Simulation summary

Compound; Space group; System; Theory; Remark; Result; measured
Li₅ScS₄; R3̄m; non-spin-polarized; r2SCAN meta-GGA; -; volume per atom 16.9 A^3/atom; -
Ba₂ScNbO₆; R3̄m; -; r2SCAN meta-GGA; -; magnetic moment per atom 0.00 μ_B/atom; -
Tl₃PS₄ (thallium tetrathiophosphate); R3m; -; r2SCAN meta-GGA; -; E_f -0.50 eV per atom; -
CaCoH₃; Pm3̄m; double counting: fixed, kelvin: 600; PBEsol+DMFT at 600 K with a fixed double counting, paramagnetic; -; "paramagnetic DMFT band gap 0.0 eV; DMFT quasiparticle mass enhancement m*/mb 2.7; DMFT-calculated electronic heat capacity coefficient per f.u. 9.9 mJ/(mol K²); largest long-lived local moment of the paramagnet along a single axis from dynamical mean-field theory 0.7 μB; maximum DMFT instantaneous local moment √⟨m_z²⟩ 1.40 μB"; -
CsZn₂(BO₃)F₂ (cesium zinc borate fluoride); P321; -; r2SCAN+rVV10; -; calculated lowest direct bandgap 4.54 eV; -
BaIn₂O₄; P2₁/m; -; PBEsol, Reuss's bound at 300 K; -; PBEsol-calculated K_Reuss at room temperature 96 GPa; -
SrZn₂N₂; Pnma; -; r2SCAN meta-GGA; -; E_f -0.39 eV per atom; -
NbV₂In; Fm3̄m; -; r2SCAN meta-GGA; -; E_f -0.15 eV per atom; -
rock-salt silver bromide; Fm3̄m; -; HSE06 hybrid DFT; -; calculated bandgap energy 2.02 eV; band gap 2.5 eV (powder, UV-vis diffuse reflectance)
HgAu₂S₂; P4₁; -; r2SCAN+rVV10; -; volume per atom 23.1 A^3/atom; -
Mn₃Ni₂Be₄Tl; I4/mmm; -; r2SCAN+rVV10; -; volume per atom 12.4 A^3/atom; -
Cs₂SeF₆; Fm3̄m; non-spin-polarized; r2SCAN meta-GGA; -; "ρ 4.04 g/cm^3; cohesion energy 3.42 eV per atom"; -
Th₂Pt₃Si₅; Ibam; -; r2SCAN meta-GGA; -; magnetic moment per atom 0.00 μ_B/atom; -
KNb₃O₂N₄; C2/c; -; r2SCAN+rVV10; -; volume per atom 14.6 A^3/atom; -
Ag₂BaS₂; P3̄m1; -; HSE06 hybrid DFT; -; calculated bandgap energy 1.96 eV; -
TaCo2RhH; P4/mmm; -; r2SCAN meta-GGA; -; μ_0M (r2SCAN) 0.21 T; -
LuMn2B2; I4/mmm; no spin; r2SCAN meta-GGA; -; "ρ 9.33 g/cm^3; cohesion energy 4.90 eV per atom; D(EF) 1.095 per eV per atom"; -
Mn2NH; P4/mmm; -; r2SCAN meta-GGA; -; "largest local moment 3.22 μB; magnetic polarization J 0.07 T; magnitude of the spin polarisation of the Fermi-level density of states 22 %; E(lowest non-FM order) − E(FM) -161 meV per magnetic atom"; -
hollandite-type KV₄O₈; -; double counting: following, kelvin: 600; PBEsol+DMFT at 600 K, paramagnetic; -; "paramagnetic DMFT band gap 0.0 eV; DMFT quasiparticle mass enhancement m*/mb 3.2; DMFT-calculated electronic heat capacity coefficient per f.u. 116.6 mJ/(mol K²); largest long-lived local moment of the paramagnet along a single axis from dynamical mean-field theory 1.1 μB; maximum DMFT instantaneous local moment √⟨m_z²⟩ 1.69 μB"; -
KLuTe2; P63/mmc; -; r2SCAN+rVV10; -; "ρ 5.71 g/cm^3; signed distance to the hull of all other phases (positive above) 26 meV atom⁻¹; cohesion energy 4.18 eV per atom"; -
CsLiMn₂Sb₂; I4mm; -; HSE06 hybrid DFT; -; "calculated lowest direct bandgap 1.43 eV; ρ 4.56 g/cm^3"; -
K2PdTe2; Immm; -; DFT (PBE); -; volume per atom 33.7 A^3/atom; -
RbBa2F5; C2/c; -; HSE06 hybrid DFT; -; calculated bandgap energy 7.21 eV; -
LiBeB; P2₁/m; -; r2SCAN meta-GGA; -; E_f -0.13 eV per atom; -
γ2′-AuCd; -; -; r2SCAN meta-GGA; -; "ρ 13.65 g/cm^3; signed distance to the hull of all other phases (positive above) -4 meV atom⁻¹; cohesion energy 2.46 eV per atom; D(EF) 0.25 per eV per atom"; AuCd (trigonal, P31m): density 14.02 g/cm³ (298 K, X-ray density, X-ray diffraction)
BaBe₂(PO₄)₂; P3̄; -; r2SCAN meta-GGA; -; magnetic moment per atom 0.00 μ_B/atom; -
Ti₃Sn; Pm3̄n; -; r2SCAN meta-GGA; -; "largest local moment 0.84 μB; magnetic polarization J 0.56 T; magnitude of the spin polarisation of the Fermi-level density of states 2 %; E(lowest non-FM order) − E(FM) 19 meV per magnetic atom"; -
CaMnSi₂O₆; C2/c; -; r2SCAN+U; -; "largest local moment 4.22 μB; magnetic polarization J 0.00 T; E(lowest non-FM order) − E(FM) -8 meV per magnetic atom"; -
LiCaN; P6̄2m; -; r2SCAN meta-GGA; -; "ρ 2.77 g/cm^3; signed distance to the hull of all other phases (positive above) 73 meV atom⁻¹; cohesion energy 3.52 eV per atom"; -
Ni₄B₃; C2/c; -; r2SCAN meta-GGA; -; mismatch between the occupied parts of the Ni d band and the copper d band 0.58 eV; -
Tl₂MgBr₄; Cmmm; -; r2SCAN+rVV10; -; magnetic moment per atom 0.00 μ_B/atom; -
Rb2CoCl2F4; I4/mmm; -; r2SCAN+U; the magnetic order is undecided; magnetic moment per atom 0.00 μ_B/atom; -